{"compound": "β-germanium disulphide", "space_group": "P21/c", "method": "PBE+D3", "calculated least direct gap [eV]": 2.24}
{"compound": "CsCl-type ScIr", "measured": "formation enthalpy = -0.9297 eV/atom (powder, direct synthesis calorimetry)", "method": "revPBE+D3", "energy of formation [eV per atom]": -1.07}
{"compound": "FeSi-type osmium monosilicide", "measured": "a = 4.729 Å", "method": "r2SCAN+rVV10", "lattice constant a [Å]": 4.746}
{"compound": "perovskite potassium trifluorocuprate(II)", "space_group": "I4/mcm", "method": "MS2", "remark": "in its own antiferromagnetic order", "net moment [μB per atom]": 0.00}